Simulation summary

Compound & Symmetry & experimental value & Functional & Volume [Å³ per atom] \\
\hline
LiScAuAl & F-43m & - & LDA & 15.7 \\
rhombohedral PtZnF6 & R-3 & volume 12.37 Å³/atom (diffraction) & PBEsol & 12.4 \\
tetragonal ordered ScTe0.5Se1.5 & P-4m2 & - & vdW-DF-cx & 21.6 \\
La4N2S3 & C2/c & - & PBEsol & 22.8 \\